Calculated properties

[r²SCAN+rVV10] C6H7BrClN (P-1): electron density-of-states effective mass = 4.8 m_0, effective density of states in the conduction band at 300 K = 2.7e+20 cm^-3, energy difference between the first and second conduction bands = 0.00 eV, hole effective mass m_h* = 3.0 m_0, valence band DOS mass = 3.8 m_0, effective DOS N_v (T = 300 K) = 1.8e+20 cm^-3
[r²SCAN+U] α-LiVO(PO4): K_0 = 91 GPa
[r²SCAN] La2RuPt3Al4 (P-4m2): ⟨q_Bader⟩(La) = 1.62 e, ⟨q_Bader⟩(Ru) = -1.71 e, ⟨q_Bader⟩(Pt) = -2.89 e, ⟨q_Bader⟩(Al) = 1.79 e
[r²SCAN+rVV10] Tl2Ag2UTe4 (C2/m): energy separation to the next valence band of the same spin = 0.20 eV
[r²SCAN+U] Cr3W(PO4)6 (P1): O 2p orbital occupancy per atom = 5.0, VBM-referenced center of mass of the occupied O 2p partial DOS = -3.45 eV
[r²SCAN] AcIO4 (P21/c): cell volume per atom = 16 Å³ per atom
[r²SCAN] Fe9ZnSi2 (I4/mmm): ε_2^inter(0.5 eV) = 59, ε_2^inter(0.75 eV) = 34, ε_2^inter(1 eV) = 22, ε_2^inter(1.25 eV) = 20, ε_2^inter(1.5 eV) = 19, ε_2^inter(2 eV) = 24
[r²SCAN] AgCu3Ni4O12 (Im-3): mean local plus induced spin moment per Ni atom = 0.53 μ_B
[r²SCAN] SrAg2Sn2 (I4/mmm): shortest Ag–Sn bond length = 2.79 Å, shortest Sr–Sn bond length = 3.61 Å
[r²SCAN] TiVSi2As2 (P4mm): reflectance (λ = 450 nm) = 53 %, reflectance (λ = 550 nm) = 52 %, reflectance (λ = 633 nm) = 52 %, reflectance (λ = 650 nm) = 51 %
[r²SCAN] PaFeSi2 (Pnma): Pa 6d orbital occupancy per atom = 3.4, protactinium 6d band centre (filled states only, Fermi level at zero) = -3.31 eV, Pa 5f orbital occupancy per atom = 1.6, protactinium 5f band centre (filled states only, Fermi level at zero) = -1.20 eV, Fe 3d orbital occupancy per atom = 7.0, iron 3d band centre (filled states only, Fermi level at zero) = -1.93 eV
[r²SCAN+SOC] rhombohedral Y2Fe17: μ₀M_spin = 1.92 T [experiment: saturation moment per atom 1.737 μB (10 K, neutron powder diffraction)]